Compound & Space group & Functional & Volume [Å³/atom] & observed \\
\hline
Au4PtPd4Ta & Cmmm, #65 & DFT (r2SCAN) & 16.1 & - \\
InPtY & P-62m, #189 & DFT (r2SCAN) & 21.7 & - \\
W2LiCs2NSe6 & P-421m, #113 & r²SCAN+rVV10 & 33.4 & - \\
V2CrTe3 & Cmcm, #63 & r²SCAN+rVV10 & 22.7 & - \\
ZrSc2Ge3 & Pnma, #62 & DFT (r2SCAN) & 18.9 & - \\
TaZnLaSrO6 & Pc, #7 & hybrid DFT (HSE06) & 12.8 & - \\
Cs2Pt(TeO3)Cl2 & P-1 & r²SCAN+rVV10 & 24.7 & - \\
potassium tetrafluoroborate & Ia-3d, #230 & DFT (r2SCAN) & 15.4 & KBF4 (Pnma): volume 13.90 Å³/atom (diffraction) \\
BiY2O2 & P-3m1, #164 & DFT (r2SCAN) & 19.5 & - \\
Al2TaMg & P4/mmm, #123 & DFT (r2SCAN) & 17.6 & - \\
Mg2TeO5 & Cmcm, #63 & hybrid DFT (HSE06) & 12.1 & - \\
Pd4Au3Bi & I4/mmm & r²SCAN+rVV10 & 16.8 & - \\